Simulation summary

At the PET-OMat-S+D3(BJ) (machine-learned potential) level, litharge (PbO) ((001) biaxial strain, ε = -1.5%) (remark: without LO-TO splitting) shows a maximum zone-center phonon frequency (no LO-TO splitting) of 422 cm^-1. At the SevenNet-l3i5 (machine-learned potential) level, Sc2BiAlO6 (scandium bismuth aluminum oxide) (space group R3) shows a formation energy of -2.76 eV atom⁻¹. According to PW91, BaCd2P2 (space group P-3m1) has a calculated band gap of 0.71 eV. In experiments on BaCd2P2 (P-3m1), the band gap is 1.46 eV (powder, photoluminescence). At the GGA-PBE level, Rb3Cl2Br (space group P-3m1) shows a CBM effective mass of 0.36 m_0. At the GGA-PBE level, TiMoC2 (titanium molybdenum carbide) (space group R-3m) (pressurized to 9 GPa) shows a unit-cell edge length a of 3.030 Å, a unit-cell parameter c of 14.99 Å, a crystallographic density Dx of 7.016 g/cm³, a mean nearest-neighbor separation of 2.144 Å and a Ti-site bond length averaged over the 6 nearest neighbours of 2.139 Å. According to DFT-LDA, BaSrHf2O6 (barium strontium hafnium oxide) (space group Imm2) (+3.38% shear deformation between [100] and [010]) has a calculated direct band gap of 3.670 eV. According to GGA-PBE, cubic double perovskite NbYBa2O6 (remark: without LO-TO splitting) has a maximum zone-center phonon frequency (no LO-TO splitting) of 776 cm^-1. Measurements on NbYBa2O6 (Fm-3m) find a highest zone-centre phonon of 806 cm⁻¹ (powder, Raman). According to GGA-PBE, WZ InP has a volume per atom of 26.4 Å^3/atom. Experimentally, InP (F-43m) has a volume of 25.27 Å³/atom (diffraction).